- ScCo4Sn4Ge2 [I-42m]: r2SCAN meta-GGA average spin moment ms per Co site including the moments it induces 0.27 μ_B
- BiCu3Ni4O12 [Im-3]: r2SCAN+U volume 9.5 Å3/atom
- BaCaMnS3 [Cmcm]: r2SCAN+rVV10 shifted to the HSE06 gap direct absorption onset at α = 1 μm⁻¹ 3.39 eV, calculated absorption onset energy minus bandgap 0.59 eV, direct absorption onset at α = 10 μm⁻¹ 3.66 eV, direct absorption coefficient at 589 nm 0.00 per μm, ideal PCE at 0.5 μm absorber thickness (direct transitions only) 1.8 %
- Ta2C [Pnnm]: r2SCAN meta-GGA Vzz(Ta) -17.8 ×10²¹ V/m², tantalum electric field gradient (EFG) asymmetry parameter 0.55, magnitude of the Ta quadrupole coupling constant 1365 MHz, highest nuclear quadrupole resonance frequency of tantalum 283 MHz, Vzz(C) -0.67 ×10²¹ V/m², carbon electric field gradient (EFG) asymmetry parameter 0.49
- CrO2F2 [P21/c]: r2SCAN+rVV10 Pugh's ratio B/G 1.34, longitudinal sound velocity 3.57 km/s, transverse sound velocity 2.18 km/s, mean acoustic wave velocity 2.41 km/s, θD 312 K, minimum lattice thermal conductivity κ_min 0.83 W/m-K
- CaYNi10 [Pmmm]: r2SCAN meta-GGA electronic density of states at the Fermi level N(EF) 0.76 per eV per atom
- HgAlSeBr [P3m1]: r2SCAN+rVV10 ⟨V_Bader⟩(Hg) 38.2 Å3, ⟨V_Bader⟩(Al) 6.0 Å3, ⟨V_Bader⟩(Se) 36.0 Å3, ⟨V_Bader⟩(Br) 35.9 Å3
- Sc2CoZn [Cmcm]: r2SCAN meta-GGA shear modulus 54.4 GPa, Young's modulus of elasticity 135 GPa, Poisson coefficient 0.24, volumetric mass density 5.18 g/cc, bulk modulus of elasticity 87.4 GPa, universal anisotropy 0.31
- Pr2Ti2O7 [P21]: r2SCAN meta-GGA average Bader charge of Pr 2.26 e, average Bader charge of Ti 2.31 e, average Bader charge of O -1.30 e
- NbCo4Au [F-43m]: r2SCAN meta-GGA volume 12.9 Å3/atom
- RbCuScCl6 [C2]: HSE06 hybrid DFT calculated lowest direct bandgap 3.17 eV
- EuMoO4F [P21/c]: r2SCAN meta-GGA NV (300 K) 8.8e+20 cm^-3, splitting between the top valence band and the next same-spin band 0.00 eV, magnitude of the VBM offset between spin channels 0.23 eV
- Ag7ZnAl4 [C2/m]: r2SCAN meta-GGA elastic tensor component C44 45.4 GPa, elastic tensor component C55 26.1 GPa, elastic tensor component C66 55.3 GPa, elastic tensor component C15 32.6 GPa, elastic tensor component C25 -18.3 GPa, elastic tensor component C35 -13.0 GPa
- Ca2SiS8O28 [P21/c]: r2SCAN meta-GGA density of states effective mass for electrons 0.76 m0, effective density of states at the conduction band edge at 300 K 1.7e+19 cm^-3, CB1–CB2 separation 0.39 eV, valence-band hole effective mass 9.8 m0, hole density-of-states effective mass 11 m0, NV (300 K) 9.6e+20 cm^-3
- Ba2TbO3Cl [P4/nmm]: r2SCAN meta-GGA me* in the ab plane 0.55 m0, me*[001] 4.9 m0
- LaRhCuGa2 [P4/nmm]: r2SCAN meta-GGA width of the energy range where the principal components of Re ε differ in sign 0.00 eV, absorptive part ε2 of the interband dielectric function averaged from 800 to 2500 nm 41
- Sn2(BF4)F3 [Pnma]: r2SCAN+rVV10 average Bader charge of Sn 1.65 e, average Bader charge of B 2.52 e, average Bader charge of F -0.83 e
- Tl2PtBr2Cl2 [Pmm2]: r2SCAN+rVV10 ∂Eg/∂p -196 meV/GPa, calculated volume deformation potential of the band gap aV 3.76 eV, bulk modulus of elasticity 19.1 GPa
- Zr2BeP [P21/m]: r2SCAN meta-GGA bare Drude plasma energy 3.75 eV, lowest unscreened intraband plasma energy over electric-field directions 2.72 eV, energy of the lowest plasmon mode 18.36 eV, solar absorptance αs (opaque) 49 %, visible light transmittance of a 10 nm film 29 %, width of the energy range where the principal components of Re ε differ in sign 0.00 eV
- Ni2RhSb6 [P-31m]: r2SCAN meta-GGA shear modulus 64.8 GPa, Young's modulus of elasticity 161 GPa, Poisson coefficient 0.24, volumetric mass density 8.15 g/cc, bulk modulus of elasticity 102 GPa, universal anisotropy 0.45
- Y2IrZnC [P4/mmm]: r2SCAN meta-GGA volume 19.1 Å3/atom
- Cr(SO4)2 [C2/m]: r2SCAN+U+rVV10 Cr 3d contribution to N(EF) in states per eV per Cr atom 0.81, S 3p contribution to N(EF) in states per eV per S atom 0.005, O 2p contribution to N(EF) in states per eV per O atom 0.16
- Pd2Cu2Al3 [R-3m]: r2SCAN meta-GGA ε2^inter(3 eV) 12, ε2^inter(5 eV) 6.8
- YPt8 [I4/mmm]: r2SCAN meta-GGA ε2^inter(3 eV) 14, ε2^inter(5 eV) 7.1
- CaFePoO6 [P-31c]: r2SCAN+U ⟨V_Bader⟩(Ca) 12.5 Å3, ⟨V_Bader⟩(Fe) 6.9 Å3, ⟨V_Bader⟩(Po) 11.9 Å3, ⟨V_Bader⟩(O) 14.8 Å3
- Ba2VO4 [I4/mmm]: r2SCAN+U effective hole mass parallel to the ab plane 2.4 m0
- FeRh2Pt [P4/mmm]: r2SCAN meta-GGA spectral reflectance R(λ) at 450 nm 72 %, spectral reflectance R(λ) at 550 nm 74 %, spectral reflectance R(λ) at 633 nm 71 %, spectral reflectance R(λ) at 650 nm 71 %
- Sr2Ag2USe5 [C2/m]: r2SCAN+rVV10 formation enthalpy -1.45 eV atom⁻¹
- Ta6MoMn5 [Cmmm]: r2SCAN meta-GGA Vzz(Mo) -1.20 ×10²¹ V/m², molybdenum electric field gradient (EFG) asymmetry parameter 0.04, magnitude of the Mo quadrupole coupling constant 0.639 MHz, highest nuclear quadrupole resonance frequency of molybdenum 0.192 MHz
- Zr4FeCoP2 [Pm]: r2SCAN meta-GGA maximum sphere-projected spin moment 2.10 μ_B
- TlBi2Cl7 [P-1]: HSE06 hybrid DFT calculated lowest direct bandgap 4.33 eV, calculated fundamental gap including spin–orbit effects 3.34 eV, calculated lowest direct bandgap including spin-orbit interaction 3.41 eV
- FeScO3 [Pnma]: HSE06 hybrid DFT magnitude of the largest Fe magnetic moment within atomic spheres 3.97 μ_B; vs observed: FeScO3 (R3c): ordered moment 3.71 μB (for Fe, roughly, at 5 K)